First-principles data

Bi3Ni4Sb (P-6m2, #187), +3% [1-100] uniaxial strain
functional: DFT (PBEsol)
mean strain normal to the load axis: -1.000 %

LaLuO3 (P-3m1)
functional: DFT (PBE)
calculated smallest valence-to-conduction band gap at the same k-point: 3.398 eV
expt.: LaLuO3 (Pnma): optical gap 5.6 eV (at an unstated temperature, on a single crystal)